magnesium nitride (Mg$_3$N$_2$) (Ia$\bar{3}$), point defect Ge$_{N}$ (site 2 of 2), substitution level 1/16
functional: HSE06
remark: doubtful
calculated largest eigenvalue gap in the neighborhood of the Fermi level: 0.899 eV
lab value: undoped Mg3N2 (anti-bixbyite, Ia-3): band gap = 2.8 eV

ordered Ga$_{0.6}$Al$_{0.4}$N (Imm2), point defect Cd$_{Ga}$ (site 1 of 2), substitution level 1/15
functional: HSEsol
calculated largest eigenvalue gap in the neighborhood of the Fermi level: 2.761 eV
calculated HOMO-LUMO energy gap ΔE$_{HL}$: 0.492 eV
cell spin magnetic moment: 1 Bohr magnetons
highest spin moment of any atom: 0.331 Bohr magnetons
lab value: Ga0.6Al0.4N (alloy, wurtzite, P63mc): band gap = 4.22 eV (film, 295 K, optical transmission)

chalcopyrite zinc tin phosphide (I$\bar{4}$2d), point defect Ni$_{Sn}$, substitution level 1/10
functional: HSE06
calculated largest eigenvalue gap in the neighborhood of the Fermi level: 0.609 eV
cell spin magnetic moment: 2 Bohr magnetons
highest spin moment of any atom: 1.026 Bohr magnetons
lab value: undoped ZnSnP2 (I-42d): band gap = 1.66 eV

magnesium sesquicarbide (Mg$_2$C$_3$) (C2/m), point defect Pb$_{Mg}$, 12.5% Pb-doped
functional: evGW0@r²SCAN
calculated largest eigenvalue gap in the neighborhood of the Fermi level: 1.847 eV
calculated HOMO-LUMO energy gap ΔE$_{HL}$: 1.847 eV

InAl4PAs4 (R3m), Se substituting for As (site 3 of 4), 1 in 16
functional: HSE06
calculated largest eigenvalue gap in the neighborhood of the Fermi level: 1.287 eV
calculated HOMO-LUMO energy gap ΔE$_{HL}$: 0.000 eV

Ga$_3$In$_5$P$_6$Sb$_2$ (Fmm2)
functional: HSE06
calculated largest eigenvalue gap in the neighborhood of the Fermi level: 1.109 eV
calculated HOMO-LUMO energy gap ΔE$_{HL}$: 1.109 eV

orthorhombic perovskite yttrium scandate, point defect Re$_{Sc}$, substitution level 1/8
functional: DD-RSH-CAM
remark: doubtful
calculated largest eigenvalue gap in the neighborhood of the Fermi level: 3.081 eV
lab value: YScO3 (amorphous): band gap = 6.0 eV (film)

rhenium dioxide trifluoride (ReO$_2$F$_3$) (P2$_1$/c), point defect Cl$_{O}$ (site 2 of 2), substitution level 1/16
functional: mBEEF
calculated largest eigenvalue gap in the neighborhood of the Fermi level: 1.920 eV
calculated HOMO-LUMO energy gap ΔE$_{HL}$: 1.226 eV

AlGa$_7$S$_3$Se$_5$ (P3m1), point defect V$_{S}^{0}$ (site 2 of 3), 48-atom host supercell
functional: HISS
calculated largest eigenvalue gap in the neighborhood of the Fermi level: 1.103 eV
calculated HOMO-LUMO energy gap ΔE$_{HL}$: 1.103 eV

MgO$_6$V$_2$Zr (R3), point defect Va$_{O}^{0}$ (site 2 of 2), 40-atom host supercell
functional: HSE06
remark: doubtful
calculated largest eigenvalue gap in the neighborhood of the Fermi level: 1.029 eV

fergusonite YNbO4 (C2/c)
functional: TPSS
calculated largest eigenvalue gap in the neighborhood of the Fermi level: 3.804 eV
calculated HOMO-LUMO energy gap ΔE$_{HL}$: 3.804 eV
lab value: optical gap = 4.4 eV (luminescence excitation spectrum)

InGaSeTe (P3m1), neutral O interstitial, 36-atom cell
functional: r²SCAN+D3(BJ)
calculated largest eigenvalue gap in the neighborhood of the Fermi level: 0.326 eV
calculated HOMO-LUMO energy gap ΔE$_{HL}$: 0.326 eV

Cs$_2$LiO$_4$P (Cmc2$_1$), point defect V$_{Li}^{0}$, 32-atom host supercell
functional: HSE06
calculated largest eigenvalue gap in the neighborhood of the Fermi level: 5.829 eV
calculated HOMO-LUMO energy gap ΔE$_{HL}$: 0.123 eV
cell spin magnetic moment: 1 Bohr magnetons
highest spin moment of any atom: 0.304 Bohr magnetons

HgPbSSe (P3m1), point defect Sb$_{Pb}$, 11.1% Sb-doped
functional: HSE06
calculated largest eigenvalue gap in the neighborhood of the Fermi level: 1.213 eV
calculated HOMO-LUMO energy gap ΔE$_{HL}$: 0.000 eV

boron nitride (BN) (F$\bar{4}$3m), point defect Cr$_{B}$, substitution level 1/27
functional: PBEsol
remark: doubtful
calculated largest eigenvalue gap in the neighborhood of the Fermi level: 1.179 eV
lab value: undoped BN (cubic, F-43m): band gap = 6.4 eV

FeIn2Se4 (I-4)
functional: sX-LDA
remark: doubtful
calculated largest eigenvalue gap in the neighborhood of the Fermi level: 1.083 eV
calculated HOMO-LUMO energy gap ΔE$_{HL}$: 1.083 eV

lacroixite (AlFNaO$_4$P), point defect Si$_{P}$, substitution level 1/4
functional: r²SCAN+rVV10
calculated largest eigenvalue gap in the neighborhood of the Fermi level: 6.212 eV
calculated HOMO-LUMO energy gap ΔE$_{HL}$: 0.257 eV

CuGaMg$_2$S$_4$ (I$\bar{4}$2m), point defect P$_{S}$, substitution level 1/16
functional: HSE06
calculated largest eigenvalue gap in the neighborhood of the Fermi level: 1.530 eV
calculated HOMO-LUMO energy gap ΔE$_{HL}$: 0.879 eV
cell spin magnetic moment: 1 Bohr magnetons
highest spin moment of any atom: 0.320 Bohr magnetons

rock-salt calcium oxide (Fm$\bar{3}$m)
functional: HSE06
calculated largest eigenvalue gap in the neighborhood of the Fermi level: 5.324 eV
calculated HOMO-LUMO energy gap ΔE$_{HL}$: 5.324 eV
lab value: band gap = 7.0 eV

chalcopyrite silver aluminum selenide, point defect Ta$_{Al}$, substitution level 1/8
functional: HSE06
calculated largest eigenvalue gap in the neighborhood of the Fermi level: 1.177 eV
calculated HOMO-LUMO energy gap ΔE$_{HL}$: 0.639 eV
cell spin magnetic moment: 2 Bohr magnetons
highest spin moment of any atom: 1.315 Bohr magnetons
lab value: undoped AgAlSe2 (chalcopyrite, I-42d): band gap = 2.55 eV

K2NiF4-type Ba$_2$O$_4$Zr, point defect W$_{Zr}$, substitution level 1/5
functional: HSE06
calculated largest eigenvalue gap in the neighborhood of the Fermi level: 2.746 eV
calculated HOMO-LUMO energy gap ΔE$_{HL}$: 1.101 eV
cell spin magnetic moment: 2 Bohr magnetons

tantalum pentoxide (Ta$_2$O$_5$) (Cmmm), vanadium-for-Ta substitution, substitution level 1/8
functional: r²SCAN+rVV10
calculated largest eigenvalue gap in the neighborhood of the Fermi level: 1.990 eV
calculated HOMO-LUMO energy gap ΔE$_{HL}$: 1.990 eV
lab value: undoped Ta2O5 (phase not stated): band gap = 4.1 eV (approximate value)

CN (Pnnm)
functional: HSE06
calculated largest eigenvalue gap in the neighborhood of the Fermi level: 5.358 eV
calculated HOMO-LUMO energy gap ΔE$_{HL}$: 5.358 eV

Ba2MgF6 (P-3m1)
functional: M06-HF
calculated largest eigenvalue gap in the neighborhood of the Fermi level: 17.63 eV
calculated HOMO-LUMO energy gap ΔE$_{HL}$: 17.63 eV